Calculated properties

HgCdP4 (space group P21/c), start: r²SCAN | G0W0 from r²SCAN | smallest vertical quasi-particle gap at the G₀W₀ level with an r²SCAN reference: 1.08 eV | energy of the minimum direct gap above Eg in r²SCAN-based G₀W₀: 0.00 eV
Lu₅Y₆AgO₁₈ (space group Cm), start: r²SCAN | G0W0 from r²SCAN | smallest vertical quasi-particle gap at the G₀W₀ level with an r²SCAN reference: 2.74 eV | energy of the minimum direct gap above Eg in r²SCAN-based G₀W₀: 0.07 eV
Ba₂RhNbO₆ (space group Fm3̄m), start: r²SCAN | G0W0 from r²SCAN | smallest vertical quasi-particle gap at the G₀W₀ level with an r²SCAN reference: 2.65 eV | energy of the minimum direct gap above Eg in r²SCAN-based G₀W₀: 0.00 eV
Lu₂BiO₃Cl₃ (space group P2₁/m), start: r²SCAN | G0W0 from r²SCAN | smallest vertical quasi-particle gap at the G₀W₀ level with an r²SCAN reference: 6.44 eV | energy of the minimum direct gap above Eg in r²SCAN-based G₀W₀: 0.25 eV
Ba3GeO (space group Pnma), start: r²SCAN | G0W0 from r²SCAN | smallest vertical quasi-particle gap at the G₀W₀ level with an r²SCAN reference: 0.77 eV | energy of the minimum direct gap above Eg in r²SCAN-based G₀W₀: 0.00 eV; vs expt.: optical gap = 0.58 eV (at an unstated temperature, by diffuse reflectance, on a polycrystal)
Li₂CdSe₂ (space group P4₂/nmc), start: r²SCAN | G0W0 from r²SCAN | smallest vertical quasi-particle gap at the G₀W₀ level with an r²SCAN reference: 3.08 eV | energy of the minimum direct gap above Eg in r²SCAN-based G₀W₀: 0.00 eV
Sr₃SnH₂ (space group Cmcm), start: r²SCAN | G0W0 from r²SCAN | smallest vertical quasi-particle gap at the G₀W₀ level with an r²SCAN reference: 0.86 eV | energy of the minimum direct gap above Eg in r²SCAN-based G₀W₀: 0.00 eV
Nd₂ZnO₄ (space group P4₂/ncm), start: r²SCAN | G0W0 from r²SCAN (remark: 4f levels left out) | smallest vertical quasi-particle gap at the G₀W₀ level with an r²SCAN reference: 3.56 eV | energy of the minimum direct gap above Eg in r²SCAN-based G₀W₀: 0.00 eV
Na₂HgTe (space group Fm3̄m), start: r²SCAN | G0W0 from r²SCAN | smallest vertical quasi-particle gap at the G₀W₀ level with an r²SCAN reference: 1.70 eV | energy of the minimum direct gap above Eg in r²SCAN-based G₀W₀: 0.00 eV
calcium oxide, start: r²SCAN | G0W0 from r²SCAN | smallest vertical quasi-particle gap at the G₀W₀ level with an r²SCAN reference: 6.90 eV | energy of the minimum direct gap above Eg in r²SCAN-based G₀W₀: 0.45 eV; vs expt.: smallest direct gap = 6.88 eV (NaCl type, single crystal, 2 K, direct gap at X point)
ordered Sn₀.₁₂₅Si₀.₈₇₅ (space group P6₃mc), start: r²SCAN | G0W0 from r²SCAN | smallest vertical quasi-particle gap at the G₀W₀ level with an r²SCAN reference: 0.70 eV | energy of the minimum direct gap above Eg in r²SCAN-based G₀W₀: 0.00 eV
OsSi2 (space group Cmce), start: r²SCAN | G0W0 from r²SCAN | smallest vertical quasi-particle gap at the G₀W₀ level with an r²SCAN reference: 1.43 eV | energy of the minimum direct gap above Eg in r²SCAN-based G₀W₀: 0.17 eV
molybdenum oxytetrafluoride (space group P2₁/c) | G0W0 from r²SCAN | smallest vertical quasi-particle gap at the G₀W₀ level with an r²SCAN reference: 7.48 eV | energy of the minimum direct gap above Eg in r²SCAN-based G₀W₀: 0.01 eV
Tl₂SrTe₂ (space group R3̄m), start: r²SCAN | G0W0 from r²SCAN | smallest vertical quasi-particle gap at the G₀W₀ level with an r²SCAN reference: 2.34 eV | energy of the minimum direct gap above Eg in r²SCAN-based G₀W₀: 0.41 eV
ZnAlPSe (space group R3m), start: r²SCAN | G0W0 from r²SCAN | smallest vertical quasi-particle gap at the G₀W₀ level with an r²SCAN reference: 3.24 eV | energy of the minimum direct gap above Eg in r²SCAN-based G₀W₀: 0.12 eV
Cs3RbTlAl3S8 (space group Cc), start: r²SCAN | G0W0 from r²SCAN | smallest vertical quasi-particle gap at the G₀W₀ level with an r²SCAN reference: 3.47 eV | energy of the minimum direct gap above Eg in r²SCAN-based G₀W₀: 0.04 eV